DFT results

hexagonal TiClI₃ [P6₃mc, no. 186], 3 GPa
functional: TASK
calculated minimum direct band gap: 2.058 eV

orthorhombic ordered Cs₀.₅Rb₀.₅LiZnO₂ [C222, no. 21], uniaxial ε_[001] = +2%, ε⊥ = 0
functional: TASK
calculated minimum direct band gap: 4.175 eV

trigonal Zr₂SnS₃Se₃ [P3m1, no. 156]
functional: r²SCAN+D3(BJ)
calculated minimum direct band gap: 1.221 eV

trigonal ordered Hf₀.₅Ti₀.₅SSe [P3m1, no. 156]
functional: HSE06
calculated minimum direct band gap: 0.904 eV

rhombohedral Be₂Hg₂Zn₃Te₇ [R3m, no. 160]
functional: AM05
calculated minimum direct band gap: 0.487 eV

monoclinic BaPbCdO₂Br₂ [Cm, no. 8]
functional: LDA
calculated minimum direct band gap: 2.628 eV

monoclinic AlSiTe₃ [C2/m, no. 12], (001) in-plane biaxial strain of +0.5%
functional: rVV10
calculated minimum direct band gap: 1.045 eV

trigonal InAl₅AsSb₅ [P3m1, no. 156], (112̄0) in-plane biaxial strain of +1.5%
functional: GLLB-SC
calculated minimum direct band gap: 0.825 eV

tetragonal Ga₈NP₇ [P4̄m2, no. 115]
functional: GW (G0W0@r²SCAN)
calculated minimum direct band gap: 1.461 eV

rhombohedral Zn₂GaBiO₆ [R3, no. 146]
functional: HSE06
calculated minimum direct band gap: 2.031 eV

rhombohedral ordered Mg₀.₅Cd₀.₂₅Zn₀.₂₅Se [R3m, no. 160]
functional: r2SCAN
calculated minimum direct band gap: 1.032 eV

orthorhombic K₂CsI₂Br [Immm, no. 71]
functional: r2SCAN
calculated minimum direct band gap: 4.311 eV

NaGaO2 [I-42d]
functional: HISS
calculated minimum direct band gap: 5.572 eV

orthorhombic Ca₂ThS₄ [Cmmm, no. 65], ε_[001] = -4.5%, uniaxial
functional: HSE06
calculated minimum direct band gap: 3.440 eV

cubic Cs₂NaInH₆ [Fm3̄m, no. 225], 3 GPa
functional: HSE06
calculated minimum direct band gap: 2.899 eV

BaMgF4 [Cmc21]
functional: PBEsol
calculated minimum direct band gap: 7.043 eV
experiment: optical gap = 9.5 eV (absorption onset from transmission and excitation spectra)

tetragonal ordered AlP₀.₂As₀.₈ [I4̄, no. 82]
functional: r²SCAN+rVV10
calculated minimum direct band gap: 2.204 eV

two-layer pseudowollastonite (calcium metasilicate) [C2/c, no. 15]
functional: M06-SX
calculated minimum direct band gap: 6.837 eV

8H-silicon carbide, ε_[0001] = +3%, uniaxial
functional: DD-r²SCANH
calculated minimum direct band gap: 4.136 eV
experiment: unstrained SiC (cubic, F-43m): smallest direct gap = 6.0 eV (300 K)

B2 potassium hydride, (001) in-plane biaxial strain of +1.2%
functional: HSE06
calculated minimum direct band gap: 4.744 eV
strain energy per atom: 0.722 meV atom⁻¹
⟨σ∥⟩ (tension positive): 0.604 GPa

monoclinic ordered HgBr₁.₅I₀.₅ [Cm, no. 8], 2 GPa
functional: HSE06+D3
calculated minimum direct band gap: 2.549 eV

orthorhombic ordered Cs₀.₅Rb₀.₅PbBr₃ [Pmn2₁, no. 31]
functional: DSH
calculated minimum direct band gap: 4.726 eV

rhombohedral ordered CaS₀.₅Se₀.₅ [R3̄m, no. 166]
functional: WC
calculated minimum direct band gap: 2.796 eV

monoclinic KTlS₅ [Cm, no. 8], keeping the RbTlS₅ lattice
functional: SCAN
calculated minimum direct band gap: 1.998 eV

tetragonal KGaSe₂ [I4/mcm, no. 140], keeping the KGaPo₂ lattice
functional: vdW-DF
calculated minimum direct band gap: 1.490 eV

BiO2 [C2/c], -1.6% uniaxial strain along [100]
functional: r²SCAN+rVV10
calculated minimum direct band gap: 1.755 eV
experiment: unstrained BiO2 (monoclinic, C2/c): optical gap = 2.0 eV (powder, UV-Vis diffuse reflectance)

rhombohedral ordered AlP₀.₅As₀.₅ [R3m, no. 160], +2.25% biaxial strain parallel to (0001), zero out-of-plane strain
functional: RS-DDH
calculated minimum direct band gap: 2.606 eV

rhombohedral AgLiSn₂Br₆ [R3, no. 146]
functional: HSE06
calculated minimum direct band gap: 3.708 eV

rhombohedral scandium(III) sulfide [R3̄, no. 148], 2 GPa
functional: AM05
calculated minimum direct band gap: 1.575 eV
experiment: Sc2S3 (Fddd) at ambient pressure: band gap = 2.78 eV

GaAl4AsSb4 [R3m], -3% biaxial strain in the (0001) plane
functional: HSE06
calculated minimum direct band gap: 0.591 eV
strain energy per atom: 21.09 meV atom⁻¹
⟨σ∥⟩ (tension positive): -4.191 GPa

Si2N2O [Cmc21], -1.5% biaxial strain in the (010) plane
functional: LDA
calculated minimum direct band gap: 5.229 eV

hexagonal KYO₂ [P6₃/mmc, no. 194]
functional: TASK
calculated minimum direct band gap: 6.106 eV